Computed values

[SCAN] HfSiC2 (#160): volume = 13 Å³ per atom
[PET-MAD-S 1.6+D3(BJ) (machine-learned potential)] Mg5Zn3Se6Te2 (P1), P1 order with 54% unlike pairs: volume = 26 Å³ per atom
[LDA] Pb2FeCoO6 (#225), at p = 12 GPa: volume = 10 Å³ per atom
[r2SCAN] ordered NbWAs1.5P2.5 (#8): volume = 16 Å³ per atom
[PBE] TiPtSi2 (P21/m): volume = 16 Å³ per atom
[PBE] Fe2Ni5 (#71): volume = 11 Å³ per atom
[r2SCAN] IrNiSi (#216): volume = 14 Å³ per atom
[PBE] MgO (#225), +3% biaxial strain parallel to (111): volume = 10 Å³ per atom [measured: unstrained MgO (Fm-3m): volume = 9.34 Å³/atom (diffraction)]
[LDA] CuZnO2 (#166), at p = 12 GPa: volume = 9 Å³ per atom
[SevenNet-l3i5 (machine-learned potential)] CuNbO3 (#167): volume = 11 Å³ per atom [measured: CuNbO3 (C2/m): volume = 13.54 Å³/atom (diffraction)]
[PBEsol] half-Heusler LuNiBi, -1.5% biaxial strain parallel to (001): volume = 20 Å³ per atom
[PBEsol] YLuO3 (R3c), +1.5% uniaxial strain along [11-20]: volume = 14 Å³ per atom
[PET-MAD-S 1.6 (machine-learned potential)] Hf3ZrNb2N6 (P3m1), -2% biaxial strain in the (0001) plane: volume = 11 Å³ per atom
[PBE+D3(BJ)] TaPtSe2Te2 (P2/m): volume = 24 Å³ per atom
[MACE-MPA-0 (machine-learned potential)] MgZn2O3 (#156): volume = 12 Å³ per atom
[LDA] Ni2InSb (Pmn21), -4.5% uniaxial strain along [001]: volume = 15 Å³ per atom
[r2SCAN+rVV10] ordered Sn0.25Ge0.75Se0.5Te0.5 (#6): volume = 27 Å³ per atom
[PBE] K2S3 (#36): volume = 28 Å³ per atom [measured: volume = 27.08 Å³/atom (diffraction)]
[PBEsol] TiWN2 (#166): volume = 10 Å³ per atom
[LDA] cubic ZrO2 (#225), at p = 9 GPa: volume = 10 Å³ per atom [measured: ZrO2 (Fm-3m) at ambient pressure: volume = 11.34 Å³/atom (diffraction)]
[MACE-MPA-0+D3(BJ) (machine-learned potential)] Cu8O3S (P-42m), -1% uniaxial strain along [110]: volume = 14 Å³ per atom
[r2SCAN] ordered Sc0.6Ga0.2Al0.2N (#107), -1.5% biaxial strain parallel to (001): volume = 10 Å³ per atom
[r2SCAN+D3(BJ)] ordered Mg0.5Cd0.5Te (#160): volume = 34 Å³ per atom
[rev-vdW-DF2] CuSb4AlTe8 (#12), +1% [010] uniaxial strain: volume = 30 Å³ per atom
[PBE] NbAs (#109), -2.4% biaxial strain parallel to (001): volume = 17 Å³ per atom [measured: unstrained NbAs (I41md): volume = 17.39 Å³/atom (diffraction)]
[Stillinger-Weber (force field)] ordered Cd0.25Zn0.75S0.75Se0.25 (#160): volume = 22 Å³ per atom
[PET-MAD-S 1.6 (machine-learned potential)] GeSSe (#9): volume = 26 Å³ per atom
[PBE] TaNbC (#6): volume = 14 Å³ per atom
[PBEsol] CuGaI4 (#82), +2.25% biaxial strain parallel to (001): volume = 36 Å³ per atom [measured: unstrained CuGaI4 (I-4): volume = 35.91 Å³/atom (diffraction)]
[rev-vdW-DF2] Sn4C3Ge (#156), -1% [1-100] uniaxial strain: volume = 19 Å³ per atom
[PET-OMAD-S+D3(BJ) (machine-learned potential)] BiScAl2O6 (#121): volume = 10 Å³ per atom
[PET-OMat-S (machine-learned potential)] CuSn3 (Pm-3m): volume = 24 Å³ per atom